DFT results

Task: estimate the DFT (PBE) result for hafnium(IV) oxide (space group P4<sub>2</sub>/nmc) (-2% biaxial strain in the (110) plane) (remark: without LO-TO splitting).
Answer: highest zone-center phonon 676 cm-1
Experimentally, unstrained HfO2 (P21/c) has a highest zone-centre phonon of 773 cm⁻¹ (Raman scattering).

Task: estimate the MACE-MPA-0 (machine-learned potential) result for ScNbIr6B (space group F-43m) (remark: without LO-TO splitting).
Answer: highest zone-center phonon 651 cm-1

Task: estimate the GFN1-xTB (tight binding) result for Ga<sub>5</sub>BN<sub>6</sub> (space group R3) (remark: without LO-TO splitting).
Answer: highest zone-center phonon 667 cm-1

Task: estimate the DFT-LDA result for GaAlAsSb (space group P3m1) (remark: without LO-TO splitting).
Answer: highest zone-center phonon 361 cm-1

Q: What does DFT (PBE) give for CaF2 (space group Pmc21) (remark: without LO-TO splitting)?
A: The highest zone-center phonon is 391 cm-1.
Experiment gives CaF2 (fluorite, Fm-3m) a highest zone-centre phonon of 320 cm⁻¹ (Raman spectroscopy).

Q: What does r2SCAN meta-GGA give for B3 zinc monoxide (remark: doubtful; without LO-TO splitting)?
A: The highest zone-center phonon is 394 cm-1.
Measurements on ZnO (P63mc) find a highest zone-centre phonon of 552 cm⁻¹ (the silent B1 mode, at 10 K, by inelastic neutron scattering, on a single crystal).

Task: estimate the PET-OMat-S (machine-learned potential) result for SnF2 (space group P41212) (+0.8% uniaxial strain along [100]) (remark: without LO-TO splitting).
Answer: highest zone-center phonon 407 cm-1

Q: What does GFN1-xTB (tight binding) give for Ge<sub>3</sub>Si<sub>5</sub> (space group Pmm2) (+4.5% biaxial strain in the (001) plane, other dimensions held) (remark: without LO-TO splitting)?
A: The highest zone-center phonon is 345 cm-1.

Q: What does EAM (force field) give for PtPdCo<sub>4</sub> (space group R-3m) (remark: without LO-TO splitting)?
A: The highest zone-center phonon is 272 cm-1.

Q: What does GFN1-xTB (tight binding) give for wurtzite InAs (space group P63mc) (remark: without LO-TO splitting)?
A: The highest zone-center phonon is 232 cm-1.
Measurements on InAs (P63mc) find a highest zone-centre phonon of 217.2 cm⁻¹ (nanostructure, 78 K, Raman scattering).

Task: estimate the PET-MAD-S 1.6 (machine-learned potential) result for TiPtSi (space group Pnma) (-4.5% biaxial strain in the (001) plane, other dimensions held) (remark: without LO-TO splitting).
Answer: highest zone-center phonon 500 cm-1

Task: estimate the DFT (PBE) result for CdSiNSb (space group P3m1) (+1.5% uniaxial strain along [1-100], other dimensions held) (remark: without LO-TO splitting).
Answer: highest zone-center phonon 832 cm-1

Q: What does PET-OMat-S+D3(BJ) (machine-learned potential) give for NaLi5As2 (space group P3m1) (remark: without LO-TO splitting)?
A: The highest zone-center phonon is 448 cm-1.

Q: What does PBE+D3(BJ) give for Ga<sub>2</sub>TeSe (space group P-6m2) (remark: without LO-TO splitting)?
A: The highest zone-center phonon is 294 cm-1.

Q: What does non-SCC DFTB+LJ (tight binding) give for a two-dimensional crystal of boron nitride (-2.4% uniaxial strain along a shortest lattice vector) (remark: without LO-TO splitting)?
A: The highest zone-center phonon is 1539 cm-1.

Q: What does PBE+D3(BJ) give for cupric selenide (space group P4/nmm) (-2.25% uniaxial strain along [100], other dimensions held) (remark: without LO-TO splitting)?
A: The highest zone-center phonon is 244 cm-1.
Experimentally, unstrained CuSe (hexagonal CuSe, P63/mmc) has a highest zone-centre phonon of 262 cm⁻¹ (powder, micro-Raman spectroscopy).